Computed values

Compound	Space group	Case	Theory	Remark	Result	experiment
Ag2ZnSiO4	Pc	+0.5% uniaxial strain along [001]	PET-MAD-S 1.6 (machine-learned potential)	-	volume per atom 13.0 Å^3/atom	unstrained Ag2ZnSiO4 (Pc): volume 12.98 Å³/atom (diffraction)
BaCu2InS4	I222	-	HSE	-	average DOS within approximately ±0.2 eV of the Fermi level 0.347 states/eV per atom	-
CsLiSe	P4/nmm	-	PET-OMat-S+D3(BJ) (machine-learned potential)	-	lowest zone-center optical phonon frequency (negative if imaginary) 61.64 1/cm	-
TaAu	Cmme	at 5 GPa	r²SCAN	-	lowest zone-center optical phonon frequency (negative if imaginary) 45.43 1/cm	-
Y3Ru2In	P4/mmm	-	HSE	doubtful: it includes the strain energy of another functional's geometry	ΔEf -0.54 eV per atom	-
Y2SeSTe	Imm2	-	GLLB-SC	-	calculated bandgap 3.13 eV	-
Ba2Cu3AgO4	C2/m	at 3 GPa	HSE	-	lattice constant a 11.53 Å; lattice parameter b 5.603 Å; cell parameter along the c axis 5.767 Å; mass per unit volume 6.426 g/cm3; nearest-neighbor distance averaged over all atoms 1.992 Å; shortest Ba–neighbor distance in the first coordination shell 2.542 Å	-
Ba2CuZnGe2	P-6m2	on the lattice of Ba2CuZnSn2	r²SCAN	-	electron-phonon resistivity at 300 K 89.7 micro-ohm cm	-